Calculated properties

- BeSO4 (P-43n): DFT-r2SCAN magnetic moment per atom 0.00 Bohr magnetons per atom
- AuHfIn (F4̄3m, cubic): DFT-PBEsol calculated band gap 0.37 eV
- B₃LiO₅ (Pna2₁, orthorhombic), gap: HSE06, wavelength: 589, thickness: 500: r2SCAN with independent particles and HSE06's gap variation of the optical absorption onset with polarisation 0.23 eV, α(589 nm) 0.00 per μm, theoretical maximum solar cell efficiency for a film 500 nm thick 0.0 %, ion-clamped dielectric constant within the independent-particle approximation (IPA) 2.73, reciprocal dispersive power 114.4
- BeSiF6 (Fm-3m): DFT-r2SCAN ρ 3.11 g/cc, signed distance to the hull of all other phases (positive above) 124 meV per atom, E_coh per atom 5.02 eV/atom
- F₆GaLiSn (R3, rhombohedral): DFT-r2SCAN formation energy per atom -2.76 eV/atom
- HfIr₂Mn (P4/mmm, tetragonal): DFT-r2SCAN volume per atom 15.6 A^3/atom
- BrOTl (R3̄m, rhombohedral): vdW-DF3-opt2 volume per atom 20.8 A^3/atom
- CdRbSb (P6₃/mmc, hexagonal), element: Rb: PBEsol, harmonic lowest zone-centre optic phonon wavenumber calculated with PBEsol (negative when imaginary) 32 cm-1, highest zone-centre vibrational frequency in PBEsol neglecting LO–TO splitting 164 cm-1, lowest phonon frequency at cell-doubling q-points (PBEsol, negative if imaginary) 21 cm-1, most negative phonon frequency (PBEsol, 0 if no imaginary modes) 0 cm-1, maximum lattice vibrational frequency at the PBEsol level 172 cm-1, centroid of the PBEsol phonon density of states 83 cm-1
- B₆CoV₂ (P6/mmm, hexagonal), spin polarisation off: DFT-r2SCAN formation energy per atom -0.44 eV/atom
- Ca4La2Co9Ni4Sb (I4/mcm): DFT-r2SCAN maximum local moment m_max 1.91 μ_B, magnetization 0.53 T, magnitude of the spin polarization at the Fermi level 43 %, energy of the lowest non-ferromagnetic order relative to the ferromagnetic state 9 meV per magnetic atom
- Ca2CuZn2As3 (P63/mmc): DD-r2SCANH with spin-orbit coupling excess of the smallest direct bandgap over the fundamental bandgap at the DD-r2SCANH level 0.00 eV
- Co₃Ta (P6₃/mmc, hexagonal): DFT-r2SCAN magnetic moment per atom 0.00 Bohr magnetons per atom
- ILiMg₂O₆ (R3, rhombohedral): DFT-PBE formation energy per atom -1.59 eV/atom
- BiCa₃I₃S₃ (R3̄m, rhombohedral): DFT-HSE06 calculated band gap 1.35 eV
- Mg5TeSe3S (P1): DFT-HSE06 calculated Eg (direct) 3.50 eV
- S₃SnSr (Pnma, orthorhombic): DFT-PBE formation energy per atom -1.09 eV/atom
- maricite MnNaO₄P (Pnma, orthorhombic): DFT-r2SCAN volume per atom 11.8 A^3/atom [experiment: volume 11.46 Å³/atom (diffraction)]
- CoPd2Te2 (Ibam): DFT-r2SCAN (remark: the magnetic order is undecided) maximum local moment m_max 0.43 μ_B, magnetization 0.00 T, magnitude of the spin polarization at the Fermi level 0.0 %, energy of the lowest non-ferromagnetic order relative to the ferromagnetic state -3 meV per magnetic atom
- BaCl₃Tl (Pnma, orthorhombic): DFT-PBE volume per atom 34.7 A^3/atom
- BeNiTeU (P2₁/m, monoclinic): r2SCAN+rVV10 magnetic moment per atom 0.00 Bohr magnetons per atom
- Mg₂O₆ScTa (R3, rhombohedral): DFT-r2SCAN ρ 5.58 g/cc, signed distance to the hull of all other phases (positive above) 17 meV per atom, E_coh per atom 6.52 eV/atom
- Cs₂F₆HgZn (Fm3̄m, cubic): DFT-HSE06 calculated Eg (direct) 3.78 eV, ρ 6.24 g/cc, signed distance to the hull of all other phases (positive above) 6 meV per atom
- Mn7Cu2Bi8 (P-3m1): r2SCAN+rVV10 maximum local moment m_max 4.10 μ_B, magnetization 0.81 T, magnitude of the spin polarization at the Fermi level 56 %, energy of the lowest non-ferromagnetic order relative to the ferromagnetic state 96 meV per magnetic atom
- HfSSe₂ (P2₁/m, monoclinic): r2SCAN+rVV10 ρ 6.86 g/cc, signed distance to the hull of all other phases (positive above) -6 meV per atom, E_coh per atom 5.06 eV/atom
- ClCrS (Pmmn, orthorhombic): DFT-PBE volume per atom 23.6 A^3/atom
- Cl₁₅Eu₈F (Pm, monoclinic): r2SCAN+rVV10 ρ 5.13 g/cc, signed distance to the hull of all other phases (positive above) 17 meV per atom, E_coh per atom 4.57 eV/atom
- Zn3MnS4 (I-42m): DFT-r2SCAN volume per atom 20.1 A^3/atom
- Hf(SO4)(SeO3) (Pmn21): DFT-HSE06 calculated Eg (direct) 5.99 eV
- full-Heusler Ni₂SnYb: DFT-r2SCAN ρ 10.42 g/cc, signed distance to the hull of all other phases (positive above) 121 meV per atom, E_coh per atom 3.98 eV/atom, density of states at the Fermi level 1.80 per eV per atom
- HfGa2 (I41/amd): DFT-PBE rigidity modulus 63 GPa, Young's modulus E 157 GPa
- N₂OSi₂ (I4/m, tetragonal), spin polarisation off: DFT-r2SCAN formation energy per atom -1.78 eV/atom [experiment: N2OSi2 (sinoite, Cmc21): formation enthalpy -887.5 kJ/mol, or -1.84 eV/atom (298.15 K)]
- AgAu₃Lu₂Y₂ (P4̄m2, tetragonal): DFT-r2SCAN volume per atom 22.4 A^3/atom